Simulation summary

Co₃Ta₄ in P6/mmm, non-spin-polarized | r²SCAN | bulk modulus K 241 GPa
BiGa7Si8O28 in P1 | r²SCAN | bulk modulus K 118 GPa
AgIn₈P₇F₄₈ in P1 | r²SCAN | bulk modulus K 8 GPa
matlockite-type barium fluorochloride in P4/nmm | r2SCAN+rVV10 | bulk modulus K 50 GPa; vs measured: bulk modulus 44 GPa (single crystal, 298 K, ultrasonic pulse echo and Brillouin scattering)